Calculated properties

In on the Al site (In$_\text{Al}$) (site 5 of 6) in Al$_{6}$PAs$_{5}$ (P3m1, no. 156) (1-in-18 replacement) was studied in PBEsol, where its a equals 4.007 angstrom, its c equals 19.63 angstrom, its average bond length at the dopant site (4 nearest neighbors) equals 2.596 angstrom and its volume change per atom equals 1.125 %.
The (001) face of Ni-Sn-Bi compound Ni$_{3}$Sn$_{2}$Bi$_{2}$ (C2/m, no. 12) (d$_{slab}$ = 5.2 Å) was studied in vdW-DF (remark: doubtful: it includes the strain energy of another functional's geometry), where its γ$_{surf}$ equals 0.30 J/m2.
Within PET-OMat-S (machine-learned potential), the (11$\bar{2}$0) face of In$_{2}$AlAs$_{3}$ (indium aluminum arsenide) (P3m1, no. 156) (d$_{slab}$ = 6.3 Å) is found to have a γ$_{surf}$ of 0.52 J/m2.
Within LAK, V2CoNiSi2 (R3m) (remark: doubtful) is found to have a near-Fermi-level density of states (DOS, window half-width ≈ 0.4 eV) of 0.587 states/eV per atom and a near-E$_{F}$ spin polarization of 79.40 %.
TlYS$_{2}$ (thallium yttrium sulfide) (R$\bar{3}$m, no. 166) was studied in r²SCAN, where its a equals 4.018 angstrom, its c equals 22.50 angstrom, its crystallographic density D$_{x}$ equals 5.660 g/cm³, its average nearest-neighbor distance ⟨d$_{NN}$⟩ equals 2.877 angstrom and its shortest interatomic distance equals 2.756 angstrom. In experiments on it, a = 4.04, c = 22.47 Å (alpha-NaFeO2 type).
a (110)-oriented chalcopyrite CuAlS$_{2}$ surface (d$_{slab}$ = 5.7 Å) was studied in PET-MAD-S 1.6+D3(BJ) (machine-learned potential), where its γ$_{surf}$ equals 0.77 J/m2.
Within optB86b-vdW, As substituting for Se in wurtzite ZnSe (P63mc) (1 in 18) is found to have a computed maximum bandgap in the neighbourhood of the Fermi energy of 1.189 eV and a computed HOMO-LUMO energy gap ΔE$_{HL}$ of 0.000 eV. When undoped ZnSe (wurtzite, P63mc) is measured, the band gap is 2.8 eV (0 K, direct).
MgSn4Se3Te2 (Cm) was studied in HSE06@PBE, where its computed bandgap energy equals 0.49 eV.
YLuSi$_{2}$O$_{7}$ (C2, no. 5) was studied in r²SCAN, where its average volume per atom equals 12.8 A^3/atom.
La2Ni2I (P-6m2) was studied in LDA, where its near-Fermi-level density of states (DOS, window half-width ≈ 0.2 eV) equals 0.891 states/eV per atom.
A sheet of BiAlS3 (P3m1) (1 layer) was studied in PBE+D4, where its cleavage energy equals 0.33 J/m2.
Si-I was studied in PBE, where its speed of sound (longitudinal, polycrystalline) equals 8.753 km s⁻¹, its polycrystalline shear wave velocity equals 5.348 km s⁻¹ and its θ$_{D}$^el equals 643.5 K. In the lab, Si (Fd-3m) shows a longitudinal speed of sound of 8.97 km/s, a transverse speed of sound of 5.344 km/s (cubic, 0 K) and a Debye temperature of 640 K (diamond, 300 K).
a (110)-oriented ZB GaAs surface (d$_{slab}$ = 10.0 Å) was studied in PET-OMAD-S (machine-learned potential), where its γ$_{surf}$ equals 0.64 J/m2. Experimentally, it has a surface energy of 0.86 J/m² (zinc-blende, (110) face).
Within PBE+D3(BJ), Se on the Cl site (Se$_\text{Cl}$) (2-fold site) in HfCl$_{4}$ (hafnium chloride) (P$\bar{1}$, no. 2) (1-in-24 replacement) is found to have an a of 6.201 angstrom, a lattice parameter b of 6.356 angstrom, a c of 7.339 angstrom, an average bond length at the dopant site (2 nearest neighbors) of 2.712 angstrom and a volume change per atom of 0.229 %.
Within PBEsol, a (001)-oriented orthorhombic ZnSb surface (d$_{slab}$ = 12.1 Å) is found to have a γ$_{surf}$ of 0.36 J/m2.
Within PBEsol, Si$_{7}$C (P$\bar{4}$3m, no. 215) is found to have a near-Fermi-level density of states (DOS, window half-width ≈ 0.4 eV) of 0.102 states/eV per atom, a polycrystalline shear modulus in the Voigt-Reuss-Hill approximation of 69.73 GPa, a Hill-averaged Young's modulus of 172.8 GPa, a ΔE$_{mix}$ vs. Fd$\bar{3}$m Si and Fd$\bar{3}$m C of 172.0 meV atom⁻¹, a Hill-averaged Poisson ratio of 0.239 and a Vickers hardness predicted by an empirical model of 10.53 GPa.
In$_{5}$GaSe$_{6}$ (indium gallium selenide) (Cm, no. 8) was studied in PET-OMAD-S+D3(BJ) (machine-learned potential) (remark: without LO-TO splitting), where its highest optical phonon frequency at Γ equals 259 cm^-1.
A (10$\bar{1}$0) thin film of PdTe$_{2}$ (palladium telluride) (~10 Å thick) was studied in r²SCAN (remark: doubtful), where its near-Fermi-level density of states (DOS, window half-width ≈ 0.2 eV) equals 0.256 states/eV per atom.
N on the C site (N$_\text{C}$) in TiTaC$_{2}$ (titanium tantalum carbide) (R$\bar{3}$m, no. 166) (1-in-14 replacement) was studied in MACE-MPA-0 (machine-learned potential), where its substitution energy E$_{sub}$ equals -1.31 eV.
3C-SiC (F-43m) was studied in PBE, where its incompressibility equals 214 GPa. In experiments on SiC (F-43m), the bulk modulus is 224 GPa (β (cubic)).
Within PBEsol, WPN (P3m1) is found to have a polycrystalline shear modulus in the Voigt-Reuss-Hill approximation of 150.6 GPa, a Hill-averaged Young's modulus of 378.9 GPa, a mixing energy relative to WN$_{2}$ and WP$_{2}$ in the P$\bar{6}$m2 structure of -64.30 meV atom⁻¹, a Hill-averaged Poisson ratio of 0.258, a speed of sound (longitudinal, polycrystalline) of 6.655 km s⁻¹ and a polycrystalline shear wave velocity of 3.799 km s⁻¹.
Within PBEsol, a (110)-oriented anatase TiO$_{2}$ surface (I4$_{1}$/amd, no. 141) (d$_{slab}$ = 4.0 Å) is found to have an ionization potential (IP) of 6.02 eV. Measurements on TiO2 (anatase, I41/amd) find an ionisation energy of 7.3 eV (valence band maximum relative to vacuum).
Within AM05, a (11$\bar{2}$0)-oriented GePb$_{3}$C$_{3}$Sn surface (P3m1, no. 156) (d$_{slab}$ = 9.9 Å) is found to have an electron affinity (EA) of 4.34 eV.
Within PBE, Sr$_{4}$MgZnB$_{4}$O$_{12}$ (C2/m, no. 12) is found to have an effective mass of electrons of 0.50 m₀.
Co$_{3}$IrC (cobalt iridium carbide) (Pm$\bar{3}$m, no. 221) was studied in PBE (remark: doubtful: the cell and its end members may not have kept one structure), where its mixing energy relative to Co$_{4}$C and Ir$_{4}$C in the Pm$\bar{3}$m structure equals -32.74 meV atom⁻¹.
Within PBE, the (11$\bar{2}$0) face of CdZnSe$_{2}$ (cadmium zinc selenide) (P3m1, no. 156) (d$_{slab}$ = 8.3 Å) is found to have an electron affinity (EA) of 3.99 eV.
A neutral Te-site vacancy (V$_\text{Te}$) (site 2 of 6) in BiSb$_{3}$Te$_{6}$ (Cm, no. 8) (30-atom cell, chemical potentials of the pure elements) was studied in PBE+D3(BJ), where its formation energy E$_{f}$ equals 1.57 eV.
A sheet of SnSiS2Te2 (Pm) (1 layer) was studied in r2SCAN+rVV10 (remark: doubtful), where its workfunction equals 5.24 eV.
Within PBE, a (010)-oriented WSiC$_{2}$ surface (Pmn2$_{1}$, no. 31) (d$_{slab}$ = 19.9 Å) (remark: doubtful: the cells may differ in a second way, such as a distortion that only some of them made, so their differences needn't come from the stated change) is found to have a near-Fermi-level density of states (DOS, window half-width ≈ 0.2 eV) of 0.656 states/eV per atom.
Within HSEsol, a (11$\bar{2}$0)-oriented w-BN surface (P6$_{3}$mc, no. 186) (d$_{slab}$ = 5.1 Å) is found to have a computed E$_{g}$^dir of 5.306 eV. Measurements on BN (hexagonal (layered), P63/mmc) find a smallest direct gap of 6.42 eV (film, 300 K, photocurrent excitation spectroscopy).
Within PBEsol, rutile HfO$_{2}$ is found to have an a of 4.811 angstrom, a c of 3.198 angstrom, a crystallographic density D$_{x}$ of 9.444 g/cm³, an average nearest-neighbor distance ⟨d$_{NN}$⟩ of 2.076 angstrom and a shortest interatomic distance of 2.076 angstrom. In experiments on HfO2 (phase not stated), the density is 10.2 g/cm³.
WAsBr (Pm, no. 6) was studied in r2SCAN+D3(BJ), where its average distance between Br and its 3 nearest neighbours equals 2.627 angstrom.